Simulation summary

## Ge2Sc2Se2Te3 (space group Cm), (010) surface, 11.4 Å film
DFT (PBE) results
ionization potential: 4.68 eV

## tetragonal Cd₂HgTe₃(100) (space group I4̄m2), thickness t = 9.4 Å
WC results
remark: doubtful: it includes the strain energy of another functional's geometry
surface energy: 0.22 J/m²

## orthorhombic FeAlF₅(100) (space group Immm), thickness t = 7.2 Å
vdW-DF-C09 results
ionization potential: 4.74 eV

## trigonal In₂GaP₂Sb(112̄0) (space group P3m1), thickness t = 6.4 Å
PET-MAD-S 1.6 (machine-learned potential) results
surface energy: 0.55 J/m²

## orthorhombic MgZn₂O₃ (space group Imm2)
MACE-MPA-0+D3(BJ) (machine-learned potential) results
volume: 12.0 Å³ per atom

## zinc-blende CdSe (space group F-43m), (110) surface, 8.8 Å film
HSE06@PBE results
ionization potential: 6.29 eV
experimental value: CdSe (phase not stated): ionisation energy = 6.62 eV (single crystal, (110) face, 1x1 surface)

## orthorhombic TaMoIr₂Si₂ (space group Pmc2₁)
RPBE results
density of states within about 0.4 eV of the Fermi level: 0.498 states/eV per atom
spin polarisation near the Fermi level: 0.78 %
largest spin moment on one atom: 0.299 μB

## C54 TiSi2 (space group Fddd)
DFT (PBEsol) results
density of states within about 0.4 eV of the Fermi level: 0.358 states/eV per atom

## orthorhombic TlBiCl₄ (space group Cmmm)
DFT (PBEsol) results
energy of formation: -1.00 eV per atom

## trigonal Na₂PdC₂ (space group P3̄m1), -2% biaxial strain in the (0001) plane, indexed on the ordered cell
SCAN results
calculated widest gap near the Fermi level: 0.903 eV
calculated gap between filled and empty levels: 0.903 eV
experimental value: unstrained Na2PdC2 (P-3m1): smallest direct gap = 2.09 eV (powder, diffuse reflectance)

## orthorhombic Cd₃Se₂Te(110) (space group Cmc2₁), thickness t = 8.7 Å
DFT (r2SCAN) results
mean distance to the nearest neighbour: 2.631 Å
distance between the film's outermost nuclei: 7.937 Å
shortest distance between two atoms: 2.553 Å

## orthorhombic WMoC (space group P2₁2₁2), neutral vacancy on the W sublattice (V_W), supercell of 24 atoms
r2SCAN+rVV10 results
density of states within about 0.4 eV of the Fermi level: 0.474 states/eV per atom

## trigonal ordered InP₀.₅As₀.₅(112̄0) (space group P3m1), thickness t = 8.4 Å
DFT (PBE) results
ionization potential: 5.23 eV

## monoclinic lanthanum yttrium oxide(001) (space group C2/m), thickness t = 17.2 Å
hybrid DFT (HSE06) results
ionization potential: 5.85 eV

## orthorhombic HfSnO₄(100) (space group Cmmm), thickness t = 13.4 Å
DFT (PBEsol) results
remark: doubtful: it includes the strain energy of another functional's geometry
surface energy: 1.02 J/m²

## NbWSe2Te2 (space group P3m1), Sb substituting for Te (next to 3 Nb), 1 in 8
PBE+D3(BJ) results
substitution energy: 0.84 eV

## rhombohedral TiTaC₂(112̄0) (space group R3̄m), thickness t = 4.6 Å
DFT (r2SCAN) results
density of states within about 0.2 eV of the Fermi level: 0.452 states/eV per atom

## monoclinic In₂GaAl₃Sb₂As₄ (space group Cm)
DFT (r2SCAN) results
mean electron mass: 0.07 electron masses

## chalcopyrite copper gallium sulfide (space group I4̄2d)
PET-OMat-S (machine-learned potential) results
energy of formation: -0.58 eV per atom

## tetragonal barium manganese arsenide(101) (space group I4/mmm), thickness t = 7.5 Å
AM05 results
remark: not the ground state
work function: 3.47 eV

## rhombohedral La₂InGaO₆ (space group R3̄)
DFT (PBEsol) results
density: 7.236 g/cm³
mean distance to the nearest neighbour: 2.076 Å
lattice constant a: 5.725 Å
lattice constant c: 13.54 Å
mean distance from Ga to its 6 nearest neighbours: 1.985 Å
mean distance from In to its 6 nearest neighbours: 2.145 Å

## trigonal Ge₂Si₃C₃Sn₂ (space group P3m1)
r2SCAN+rVV10 results
density of states within about 0.4 eV of the Fermi level: 0.079 states/eV per atom

## monoclinic NbWSe₃Te (space group Pm)
PBE+D3(BJ) results
density of states within about 0.4 eV of the Fermi level: 0.423 states/eV per atom

## monoclinic FeCoSi₄(001) (space group C2/m), thickness t = 12.9 Å
DFT (PBEsol) results
remark: doubtful
mean distance to the nearest neighbour: 2.281 Å
distance between the film's outermost nuclei: 11.87 Å
shortest distance between two atoms: 2.256 Å

## rhombohedral Mg₂GeSiO₆ (space group R3), In-on-Si substitution (In_Si), substitution level 1/4
PBE+D3(BJ) results
net spin moment of the cell: 1 μB
largest spin moment on one atom: 0.091 μB

## monoclinic BaSnS₂(010) (space group P2₁/c), thickness t = 12.1 Å
DFT (PBEsol) results
electron affinity: 2.05 eV

## delta1-molybdenum mononitride(112̄0), thickness t = 4.3 Å
DFT (PBE) results
surface energy: 1.96 J/m²

## trigonal CdSnMoO₆ (space group P312), neutral H interstitial (Hᵢ), supercell of 27 atoms
DFT (r2SCAN) results
net spin moment of the cell: 1 μB
largest spin moment on one atom: 0.374 μB

## orthorhombic titanium monosilicide (space group Cmmm), Nb-on-Ti substitution (Nb_Ti), biaxial ε_∥ = +1.2% on (100), doping level 1/16
DFT (PBEsol) results
substitution energy: 0.40 eV

## Ge3Si3N8 (space group P-6), O substituting for N (next to 2 Ge and 1 Si), 1 in 16
DFT (PBE) results
substitution energy: -0.28 eV

## hexagonal trititanium aluminide (space group P6₃/mmc), Ta-on-Ti substitution (Ta_Ti), biaxial ε_∥ = -2.25% on (0001), doping level 1/18
vdW-DF-C09 results
remark: doubtful: it includes the strain energy of another functional's geometry
substitution energy: 0.22 eV

## BiSbS₃, 2D sheet
DFT (r2SCAN) results
lattice constant a: 3.931 Å
lattice constant b: 7.204 Å
height between the outermost atoms: 6.498 Å